{"compound": "Be2CdHgSe4", "space_group": "I-42m", "method": "DFT-PBEsol", "remark": "without LO-TO splitting", "top zone-centre optical mode [cm-1]": 489}
{"compound": "ZnTe (zinc telluride)", "space_group": "#186", "system": "initialized in form 2 of P63mc", "method": "PBE0@PBE", "calculated direct gap Eg,dir [eV]": 2.839, "measured": "ZnTe (zinc blende, F-43m): band gap 2.25 eV"}
{"compound": "MgPb3S3Se", "space_group": "R3m", "method": "BLYP", "direction-averaged hole mass mh (harmonic mean) [m_e]": 0.234}
{"compound": "NaCuCdS2 (sodium copper cadmium sulfide)", "space_group": "#156", "method": "DFT-r2SCAN", "volume [Å³/atom]": 20.0}
{"compound": "TiPdSi2 (titanium palladium silicide)", "space_group": "#123", "system": "biaxially strained by -1% in the (001) plane", "method": "DFT-PBEsol", "volume [Å³/atom]": 13.7}
{"compound": "Zr4Fe7Ge6", "space_group": "Im-3m", "system": "+3% biaxial strain in the (001) plane", "method": "DFT-PBEsol", "remark": "doubtful", "volume [Å³/atom]": 14.6}
{"compound": "Sc5SeS4", "space_group": "#71", "method": "r²SCAN+SOC", "electronic density of states near the Fermi level (within about 0.2 eV) [states/eV per atom]": 0.546}
{"compound": "Tl2FeFCl3", "space_group": "#71", "method": "DFT-r2SCAN", "remark": "not the ground state", "maximum site-projected spin moment [μB]": 3.510}
{"compound": "IrCo4Ni3", "space_group": "P3m1", "method": "DFT (LDA)", "total magnetic moment per atom [μB/atom]": 1.03}
{"compound": "LiMgAsO4", "space_group": "I-4", "method": "DFT-HSE06", "lowest Γ-point phonon frequency excluding acoustic modes (imaginary reported as negative) [cm-1]": 200.8}
{"compound": "ScPo", "space_group": "#194", "method": "PET-MAD-S 1.6 (machine-learned potential)", "volume [Å³/atom]": 27.9, "measured": "volume 26.50 Å³/atom (diffraction)"}
{"compound": "Pd6Te (palladium telluride)", "space_group": "#166", "method": "mBEEF", "ΔHf [eV/atom]": -0.21}
{"compound": "NaNdTa2O6 (sodium neodymium tantalum oxide)", "space_group": "#225", "method": "MACE-MPA-0 (machine-learned potential)", "remark": "without LO-TO splitting", "top zone-centre optical mode [cm-1]": 792}
{"compound": "Ta-Mn-Ni-Rh compound TaMnNi5Rh", "space_group": "#47", "system": "-0.8% [010] uniaxial strain", "method": "DFT-r2SCAN", "reflectance (589 nm) [%]": 63.30, "index of refraction at 589 nm": 4.659, "absorption index k at 589 nm": 4.331, "index of refraction at 193 nm": 1.151, "absorption index k at 193 nm": 2.217}
{"compound": "HfTiSi4C6", "space_group": "#8", "method": "DFT (LDA)", "remark": "doubtful: it includes the strain energy of another functional's geometry", "ΔHf [eV/atom]": -0.08}
{"compound": "BaCaMn8As4 (barium calcium manganese arsenide)", "space_group": "#10", "method": "DFT-r2SCAN", "remark": "doubtful: the cells may be in different spin or electronic states, so their differences needn't come from the stated change", "ΔHf [eV/atom]": -0.45}
{"compound": "C2H6Te2", "space_group": "#19", "method": "rVV10", "direction-averaged hole mass mh (harmonic mean) [m_e]": 0.983}
{"compound": "Zr4Pd5In", "space_group": "P4/mmm", "method": "SevenNet-l3i5 (machine-learned potential)", "Hill-averaged shear modulus GH [GPa]": 17.31, "VRH-averaged elastic modulus E [GPa]": 49.51, "elastic stiffness c11 [GPa]": 133.4, "elastic stiffness c12 [GPa]": 118.1, "elastic stiffness c13 [GPa]": 106.5, "elastic stiffness c33 [GPa]": 130.6}
{"compound": "HfZr3TiO10 (hafnium zirconium titanium oxide)", "space_group": "#160", "method": "DFT-PBEsol", "volume [Å³/atom]": 10.4}
{"compound": "FeCuSe3 (iron copper selenide)", "space_group": "#148", "method": "DFT-PBEsol", "electronic density of states near the Fermi level (within about 0.2 eV) [states/eV per atom]": 0.878, "maximum site-projected spin moment [μB]": 0.983}
{"compound": "Ag4Co3IrTe8 (silver cobalt iridium telluride)", "space_group": "#166", "method": "r²SCAN+rVV10", "electronic density of states near the Fermi level (within about 0.4 eV) [states/eV per atom]": 0.306}
{"compound": "Sc-Ga-Al compound Sc2GaAl3", "space_group": "#166", "method": "AM05", "volume [Å³/atom]": 17.5}
{"compound": "Ir-Ni-Au compound IrNi6Au", "space_group": "#123", "system": "same cell size and shape as IrNi6Cu", "method": "DFT-PBEsol", "calculated electronic band gap [eV]": 0.00}
{"compound": "LuZnPTe", "space_group": "#166", "method": "rev-vdW-DF2", "calculated electronic band gap [eV]": 0.00}